Simulation summary

[TM] tetragonal PbTa2 (I4/mmm), -3.6% (110) biaxial strain: volume = 18.6 Å³ per atom
[DFT-PBEsol] monoclinic AlWO4 (C2/m), +2% (001) biaxial strain: volume = 10.1 Å³ per atom [measured: unstrained AlWO4 (C2/m): volume = 9.78 Å³/atom (diffraction)]